First-principles data

B2 ZrPd (Pm-3m); MACE-MPA-0 (machine-learned potential); volume 19.0 Å³ per atom
tetragonal SrHfO3 (I4/mcm); DFT-PBE (remark: without LO-TO splitting); highest zone-center phonon 794 cm⁻¹
3R-MoTe2; rev-vdW-DF2; volume 25.5 Å³ per atom; vs experiment: MoTe2 (P63/mmc): volume = 24.96 Å³/atom (diffraction)
Pd2GeSi (Pmc21), under biaxial strain of +1.5% in the (001) plane; DFT-PBEsol; density of states within about 0.2 eV of the Fermi level 0.261 states/eV per atom; energy relative to the unstrained cell 5.072 meV/atom; mean in-plane stress, positive in tension 3.521 GPa
monoclinic InSe; PET-OMAD-S+D3(BJ) (machine-learned potential); shear modulus (Hill average) 19.70 GPa; Young's modulus (Hill average) 52.05 GPa; Poisson's ratio (Hill average) 0.321
Zr6CN3 (R3), under biaxial strain of -1.5% in the (0001) plane; DFT-PBE; density of states within about 0.2 eV of the Fermi level 0.618 states/eV per atom; energy relative to the unstrained cell 8.329 meV/atom; mean in-plane stress, positive in tension -6.083 GPa
bcc Ta; PET-OMat-S (machine-learned potential); bulk modulus 187 GPa; vs experiment: bulk modulus = 200 GPa (bcc)
NiSnS2 (P-3m1); DFT-PBEsol; density of states within about 0.2 eV of the Fermi level 0.639 states/eV per atom; mean Fermi velocity 5.081 10⁵ m/s
LiInC12 (P6/mmm); DFT (r2SCAN); formation energy -0.03 eV per atom
TaNbW5Mo (R3m), +0.8% biaxial strain in the (0001) plane; DFT-PBEsol; energy relative to the unstrained cell 2.665 meV/atom; mean in-plane stress, positive in tension 3.652 GPa
BiInS3 (P21/m); AM05 (remark: doubtful: it includes the strain energy of another functional's geometry); formation energy -0.46 eV per atom
Ca2V2O7 (P-1); PBE+U; volume 13.8 Å³ per atom
NiCuAl (Cm), under uniaxial strain of +2.4% in the [001] direction; EAM (force field) (remark: doubtful: it relaxed to a cell whose proportions differ from the given one's by over 8%); energy relative to the unstrained cell 0.913 meV/atom; uniaxial stress, positive in tension 0.880 GPa
Mn3Fe2O5 (R-3m); DFT-PBE; density 5.636 g/cm³; mean distance to the nearest neighbour 2.181 Å; lattice constant a 3.096 Å; lattice constant c 37.97 Å; mean distance from the Fe site to its 6 nearest neighbours 2.177 Å
La4AgAlSn2 (C2/m); PET-OMAD-S (machine-learned potential) (remark: without LO-TO splitting); highest zone-center phonon 229 cm⁻¹
CuCoTiO4 (Imma); vdW-DF-C09 (remark: doubtful: it includes the strain energy of another functional's geometry); formation energy -1.95 eV per atom